W4Mo2C3 [Cm], neutral Mo-on-W antisite (site 3 of 3), 27-atom cell by r2SCAN -> DOS near E$_F$ (about ±0.4 eV) 0.558 states/eV per atom
Hf$_4$SnSe$_{10}$ [#12], neutral Sn self-interstitial, vs. pure elements, 30 atoms/cell by HSE06+D3(BJ) (remark: doubtful: it includes the strain energy of another functional's geometry) -> formation energy E$_f$ 0.02 eV
Y$_3$Sb$_2$S [#164], (10$\bar{1}$0)-oriented surface, slab thickness = 14.4 Å by r2SCAN+rVV10 -> work function 3.47 eV
η-AuSn4 [Ccce], (010) surface, 11.7 Å film by PBEsol -> surface energy γ 0.47 J m-2
SrCuO$_2$ [#63] by PBEsol -> lattice parameter along the a axis 3.578 Å, cell length b 16.00 Å, unit-cell parameter c 3.917 Å [experiment: a = 3.574, b = 16.332, c = 3.911 Å (orthorhombic, zigzag Cu-O chains, powder X-ray diffraction, on the paper's own axes)]
TiNb$_2$As [#82] by PBEsol -> bulk modulus B 180 GPa
Pd$_2$Ag$_2$Al [#139], (1 1 0)-oriented surface, slab thickness = 6.1 Å by HSEsol (remark: doubtful) -> DOS near E$_F$ (about ±0.2 eV) 0.212 states/eV per atom
Sc$_6$Ga$_2$O [#225], neutral O monovacancy, supercell size: 36 atoms by r2SCAN+D3(BJ) -> DOS near E$_F$ (about ±0.4 eV) 0.981 states/eV per atom
Sr$_5$CaHfO$_8$ [#71] by MACE-MPA-0 (machine-learned potential) -> modulus of rigidity (Hill average) 55.12 GPa, Hill Young's modulus E$_H$ 135.8 GPa, maximum zone-centre phonon frequency ω$_{max}$ of the modelled cell 552.7 1/cm, enthalpy of mixing ΔH$_{mix}$ from the Fm$\bar{3}$m end members Sr$_6$HfO$_8$ and Ca$_6$HfO$_8$ 12.73 meV atom⁻¹, Poisson's ratio (Voigt–Reuss–Hill average) 0.232, longitudinal wave velocity of the polycrystalline aggregate 5.595 km s⁻¹
HgZn$_2$S$_3$, (11-20) film, thickness t ≈ 8 Å (ordered-cell indices), Se substitution at the outermost S sites by LDA -> electron affinity (EA) 4.26 eV
L12 CrPt$_3$ [#221], Sn atom occupying a Cr lattice site, 1 of 8 replaced by PBEsol (remark: doubtful) -> total spin magnetic moment of the cell 18.92 μ_B
Mg$_3$RhAg$_2$ [#164] by MACE-MPA-0 (machine-learned potential) -> bulk modulus B 73 GPa